Q: What does r2SCAN+D3(BJ) give for ordered In₀.₁₂₅Ga₀.₆₂₅Al₀.₂₅S [P3m1, no. 156] (remark: doubtful: it includes the strain energy of another functional's geometry)?
A: The formation energy is -0.9 eV per atom.

Task: estimate the DFT (PBEsol) result for rock salt lanthanum monoarsenide (at 1 GPa).
Answer: volume 28 Å³ per atom
As measured, LaAs (Fm-3m) at ambient pressure has a volume of 29.09 Å³/atom (diffraction).

Q: What does DFT (PBE) give for SbNbO₄ [Pnna, no. 52] (remark: doubtful: it includes the strain energy of another functional's geometry)?
A: The formation energy is -2.1 eV per atom.

Q: What does DFT (PBE) give for WCrP₄ [Cm, no. 8] (remark: without LO-TO splitting)?
A: The highest zone-center phonon frequency is 522 cm⁻¹.

Q: What does r2SCAN+D3(BJ) give for monoclinic dilithium sulfate ([010] axis strained uniaxially by -2.25%)?
A: The volume is 11 Å³ per atom.
Experiment gives unstrained Li2SO4 (P21/c) a volume of 11.70 Å³/atom (diffraction).

Task: estimate the DFT (PBE) result for CaSO4 [Pmn21].
Answer: density 2.765 g/cm³, mean distance to the nearest neighbour 1.625 Å, lattice constant a 6.848 Å, lattice constant b 4.894 Å, lattice constant c 4.878 Å and mean distance from the Ca site to its 6 nearest neighbours 2.426 Å
In experiments on CaSO4 (Cmcm), the density is 2.96 g/cm³ (anhydrous).

Q: What does DFT (PBE) give for epsilon-titanium(II) hydride?
A: The formation energy is -0.5 eV per atom.
Experiment gives it a formation enthalpy of -144 kJ/mol, or -0.499 eV per atom (the most negative of five values that differ by 15%).

Task: estimate the vdW-DF2 result for cubic perovskite rubidium lead trichloride (at 2 GPa).
Answer: calculated band gap 1.9 eV